When tetragonal zircon BiVO4 (I41/amd) is calculated with HSE06 hybrid DFT, the calculated smallest valence-to-conduction band gap at the same k-point is 3.876 eV.
We ran WC on Na2CdCl2Br2 (I4/mmm) (remark: without LO-TO splitting) and found that its top zone-centre optical mode is 273 cm-1.
When CoP₂O₆ (cobalt metaphosphate) (No. 162) (on the lattice of CoAs2O6) is calculated with r2SCAN meta-GGA, the net magnetization is 0.33 μ_B/atom.
We ran DFT-LDA on WP₂ (tungsten diphosphide) (No. 36) (+2% biaxial strain in the (100) plane) and found that its calculated band gap is 0.00 eV. Measurements on unstrained WP2 (Cmc21) find a band gap of 0 eV (a metal, no gap).
When PtIn2 (Fm-3m) is calculated with r2SCAN+SOC, the density of electronic states g(E) within roughly 0.2 eV on either side of the Fermi level is 0.369 states/eV per atom and the avg. Fermi velocity vF is 11.35 10⁵ m/s.
When CuBi2ReO6 (C2/m) is calculated with HSE06 hybrid DFT, the calculated band gap is 1.49 eV.
We ran PBEsol+D3 on BiSeCl (bismuth selenochloride) (No. 156) (remark: doubtful: it relaxed to a cell whose proportions differ from the given one's by over 8%) and found that its calculated band gap is 1.10 eV.
We ran r2SCAN meta-GGA on Sr2Ru4Si2AsP (Amm2) (-3% uniaxial strain along [010], other dimensions held) and found that its lowest ω_opt(Γ) (< 0 if imaginary) is 117.8 cm-1.
When Mg1 Se3 Te1 Zn3 (No. 156) (-1% biaxial strain in the (11-20) plane) is calculated with HSE06 hybrid DFT (remark: without LO-TO splitting), the top zone-centre optical mode is 308 cm-1.
When SrNiP (P-6m2) (on the lattice of SrPtP) is calculated with LAK (remark: doubtful), the maximum spin magnetic moment on a single atom is 0.441 μB.
We ran r2SCAN+SOC on Cd1 Ga1 In1 Se2 Te2 (No. 5) and found that its volume per atom is 31.5 Å³/atom.
We ran HSE06 hybrid DFT on Ge1 Ir1 Ni1 (No. 129) and found that its calculated band gap is 0.00 eV.
We ran r2SCAN meta-GGA on In1 N1 Zr3 (No. 47) and found that its ΔEf is -0.99 eV/atom.
When Mo1 Si4 Ti1 (No. 123) is calculated with r2SCAN+SOC, the density of electronic states g(E) within roughly 0.2 eV on either side of the Fermi level is 0.309 states/eV per atom.
We ran SOGGA on C1 In1 O1 Y1 (No. 166) and found that its electron band mass is 0.23 m₀.
We ran PBEsol+DMFT on D022-Mn3Ga (I4/mmm) (+2% uniaxial strain along [001]) and found that its max. long-lived d moment (PM state) is 2.968 μB and its max. d-shell μ_inst is 3.293 μB.
When Ca2 Cd1 Te3 (No. 164) is calculated with DFT (PBEsol), the ΔEf is -1.16 eV/atom.
We ran GAM on FeSi-type ruthenium monosilicide (-3% biaxial strain in the (111) plane, other dimensions held) (remark: without LO-TO splitting) and found that its top zone-centre optical mode is 526 cm-1.
When Au3 Co1 Ni2 O6 (No. 12) is calculated with SevenNet-l3i5 (machine-learned potential) (remark: not the ground state), the Voigt–Reuss–Hill shear modulus is 31.16 GPa, the Hill Young's modulus EH is 86.51 GPa, the highest Γ-point phonon frequency of the simulation cell is 584.3 cm-1, the Voigt-Reuss-Hill Poisson ratio ν_VRH is 0.388, the longitudinal acoustic velocity (polycrystalline average) is 4.137 km/s and the speed of sound (shear waves, polycrystal) is 1.769 km/s.
We ran AM05 on Pb3HgSe2Te2 (P3m1) and found that its ΔEf is -0.26 eV/atom.
We ran AM05 on Pt3 Si2 Zr1 (No. 191) (on the lattice of ZrCo3Si2) and found that its density of electronic states g(E) within roughly 0.2 eV on either side of the Fermi level is 0.367 states/eV per atom.
We ran rVV10 on Br3 H2 I1 Sc2 (No. 156) and found that its volume per atom is 20.7 Å³/atom.
We ran HSE06 hybrid DFT on Al2 Cu1 W1 (No. 123) (remark: doubtful: it includes the strain energy of another functional's geometry) and found that its ΔEf is -0.03 eV/atom.
We ran SCAN on Ru2W3C2N3 (P-6m2) and found that its net magnetization is 0.19 μ_B/atom.